BLYP gives PtSi₄C₄Sn in P3m1, #156 a density of electronic states g(E) within roughly 0.2 eV on either side of the Fermi level of 0.144 states/eV per atom.
DFT-r2SCAN gives Mg₅ZnSSe₂Te₃ in Pm, #6 an E_form of -1.15 eV per atom.
DFT-HSE06 predicts that Hg₄Se₃Te in R3m, #160 (-2.4% biaxial strain in the (11-20) plane) has a volume per atom of 30.1 Å^3/atom.
PET-OMAD-S (machine-learned potential) gives MgCd₂Se₃ in Cmc2₁, #36 (+2% biaxial strain in the (001) plane) a volume per atom of 28.1 Å^3/atom.
DFT (LDA) predicts that CdAl₄As₄S in R3m, #160 (remark: doubtful: it includes the strain energy of another functional's geometry) has an E_form of -0.52 eV per atom.
PBEsol+D3(BJ) predicts that RbAgInF6 in C2 (remark: doubtful: it includes the strain energy of another functional's geometry) has an E_form of -2.06 eV per atom.
DFT-PBEsol predicts that W4MoN5 in P-6m2 has a density of electronic states g(E) within roughly 0.2 eV on either side of the Fermi level of 0.539 states/eV per atom.
r²SCAN+SOC gives Pt3Ag2Cu in P-3m1 (remark: doubtful: it includes the strain energy of another functional's geometry) an E_form of -0.10 eV per atom.
DFT-PBEsol gives Ga₂AlPSb₂ in Imm2, #44 an electron effective mass m* of 0.25 m_e.
SCAN predicts that ZrInGa2 in I-4m2 has a volume per atom of 18.7 Å^3/atom.
DFT-r2SCAN predicts that Zr2NbIr in Ama2 has an EPC constant λ of 0.961 and an electron mean free path at 300 K of 1.643 nm.
DFT-PBEsol gives YRhSi in P4/nmm a density of 6.654 g/cm³, an avg. NN distance rNN of 2.616 Å, an a-axis length of 4.019 Å, a cell length c of 6.795 Å and an average nearest-neighbor distance at the 14-coordinate Y site of 3.240 Å.
DFT-HSE06 predicts that Cu₂InGaS₄ in I4̄, #82 (+5.4% shear strain between [001] and [110]) has an avg. NN distance rNN of 2.325 Å, a minimum first-shell distance around Cu of 2.319 Å and a longest center-to-vertex distance in the Cu coordination polyhedron of 2.354 Å.
DFT-r2SCAN gives Pb₅Se₄Te in R3m, #160 a lowest ω_opt(Γ) (< 0 if imaginary) of 25.90 cm⁻¹.
DFT-HSE06 gives CsRb₂AsF₆ in R3, #146 (on the lattice of CsRb2SbF6) a calculated energy band gap of 6.10 eV.
SevenNet-0 (machine-learned potential) gives HgBe4Se2Te3 in R3m (remark: without LO-TO splitting) an ω_max(Γ) of 513 cm⁻¹.
DFT-PBEsol gives Sn₃GeSi₂ in Imm2, #44 a vt (polycrystal) of 2.630 km/s and a θD from the mean sound velocity of 288.4 K.
DFT-PBEsol gives half-Heusler HfPtGe in F-43m (at 10 GPa) a volume per atom of 17.9 Å^3/atom.
r²SCAN+D3(BJ) predicts that Na₂Pd₃O₄ in Immm, #71 (+1% uniaxial strain along [001]) has a calculated energy band gap of 0.60 eV.
DFT-r2SCAN gives spinel MgV₂O₄ (-0.8% uniaxial strain along [001]) (remark: not the ground state) a total magnetic moment per atom of 0.57 μB per atom.
DFT-r2SCAN gives CaMg2N2O8 in P-3 (remark: without LO-TO splitting) an ω_max(Γ) of 1106 cm⁻¹.
DFT-PBEsol gives Sr₃CaLi₂ in P4/mmm, #123 a ρ0λ within the basal plane of 19.73 10⁻¹⁶ Ω m², a bulk resistivity × MFP, c direction of 17.50 10⁻¹⁶ Ω m², a ν_VRH of 0.250, a longitudinal sound speed in the polycrystalline material of 3.367 km/s, a vt (polycrystal) of 1.945 km/s and a θD from the mean sound velocity of 188.1 K.
Stillinger-Weber (force field) predicts that HgZn₃S₃Se in R3m, #160 has a Voigt–Reuss–Hill shear modulus of 32.63 GPa, a Young's modulus (Voigt–Reuss–Hill average) of 86.93 GPa, a c11 of 134.9 GPa, a c12 of 66.63 GPa, a c13 of 59.54 GPa and a c33 of 135.8 GPa.
TM gives AgAuAl₂S₄ in I4̄, #82 a volume per atom of 20.7 Å^3/atom.
LDA (VWN) predicts that YAuNi in Imma, #74 has a density of electronic states g(E) within roughly 0.2 eV on either side of the Fermi level of 0.626 states/eV per atom.
LAK predicts that Ti3Cu in Fm-3m (remark: doubtful: the cells may be in different spin or electronic states, so their differences needn't come from the stated change) has a total magnetic moment per atom of 1.26 μB per atom.
DFT-PBEsol gives MoNi₃ in P6₃/mmc, #194 a volume per atom of 11.5 Å^3/atom. As measured, MoNi3 (Pmmn) has a volume of 11.90 Å³/atom (diffraction).
SevenNet-0+D3(BJ) (machine-learned potential) predicts that Al7GaC2O8 in Cm has an E_form of -2.22 eV per atom.
DFT-PBEsol gives Ca₂AuZn₆ in P3̄m1, #164 (remark: doubtful) a density of electronic states g(E) within roughly 0.2 eV on either side of the Fermi level of 0.445 states/eV per atom.
DFT-HSE06 predicts that ScTe in P63/mmc (+1.6% biaxial strain in the (0001) plane, other dimensions held) has a calculated energy band gap of 0.00 eV.
DFT-r2SCAN predicts that GeSiO₄ in I4₁md, #109 (-2% uniaxial strain along [110]) (remark: without LO-TO splitting) has an ω_max(Γ) of 924 cm⁻¹.
DFT-r2SCAN gives La₄O₂Te₃S in Cm, #8 a hole effective mass mh* harmonically averaged over directions of 0.484 m_e, a maximum phonon frequency at Γ (simulation cell) of 416.9 cm⁻¹ and an energy of mixing ΔE_mix (reference states: La₂OS₂ and La₂OTe₂, both in space group Ibam) of 40.27 meV/atom.